Computed values

Compound	Space group	Functional	Remark	Result	observed
ordered Hf0.5Ti0.5O2	I41/amd	r²SCAN	-	net magnetization 0.00 Bohr magnetons per atom	-
BaGaI3	Pnma	HSE	-	computed direct gap E_g^dir 2.59 eV; computed E_g^SOC 2.54 eV; mass density 4.54 g cm⁻³; ΔE vs. competing phases 57 meV per atom	-
Cs2PdTe2	Immm	r²SCAN	-	high-frequency dielectric constant ε_∞ (r2SCAN) 6.57	-
Ti12Pt2Au4C9	C2/m	r²SCAN	-	net magnetization 0.00 Bohr magnetons per atom	-
Ag2Al6AsP3S4	P2/m	HSE	-	computed direct gap E_g^dir 2.88 eV	-
Ir6ZnGa2Al3	Immm	r²SCAN	-	mean atomic volume 13.5 Å3/atom	-
La3Ge2Si	Pnma	r²SCAN	-	net magnetization 0.00 Bohr magnetons per atom	-
Ir2Mo3O12	R-3c	r2SCAN+U	-	mass density 4.84 g cm⁻³; ΔE vs. competing phases 61 meV per atom	-
magnesium ditantalate (MgTa2O6)	P312	HSE	-	mean atomic volume 11.6 Å3/atom	MgTa2O6 (P42/mnm): volume = 11.38 Å³/atom (diffraction)
Sn5V6O24	P1	HSE	-	computed bandgap 3.37 eV	-
PbP2O7(001) surface	P-1	band alignment in G0W0 (on r2SCAN's bands)	-	quasiparticle ionisation energy (IE) from G_0W_0 10.27 eV; EA (G0W0, most stable surface) 5.22 eV	-
TlDyTe2	R-3m	HSE	4f levels left out	computed direct gap E_g^dir 1.93 eV; computed E_g^SOC 0.83 eV	-